DFT results

Formula & Symmetry & Case & Functional & Remark & Calculated energy band gap [eV] & experiment \\
\hline
HfTiVN$_3$ & P3m1 & biaxially strained by -1.6% in the (10-10) plane & AM05 & - & 0.00 & - \\
Sr2TiSnO6 & Fm-3m & on the lattice of Sr2ZrSnO6 & WC & - & 2.55 & - \\
Ge$_4$SSe$_3$ & Pm & - & PBE & - & 0.73 & GeS0.25Se0.75 (alloy, Pnma): band gap 1.27 eV (nanostructure, diffuse reflectance) \\
BaSrTe$_2$O$_6$ & Pm & biaxially strained by +1% in the (001) plane & LDA & - & 2.03 & - \\
B2 NiBe & - & - & PBEsol & - & 0.00 & - \\
InAl$_5$N$_6$ & Cm & - & HSE06@PBE & - & 3.92 & - \\
Au$_5$Sb & R32 & - & LDA & - & 0.00 & - \\
SrPbTi$_2$O$_6$ & P4mm & - & PBEsol & - & 1.51 & Pb0.5Sr0.5TiO3 (alloy): optical gap 3.55 eV (film) \\
MgPbO2 & P4/nmm & -0.8% uniaxial strain along [001] & LAK & - & 2.22 & - \\
InAl3As4 & Amm2 & on the lattice of GaAl3As4 & HSE03 & - & 1.65 & - \\
La$_5$YO$_9$ & P3m1 & - & HSE06@PBE & doubtful & 5.73 & - \\
ThGd & Pm-3m & - & PBEsol & not the ground state & 0.00 & - \\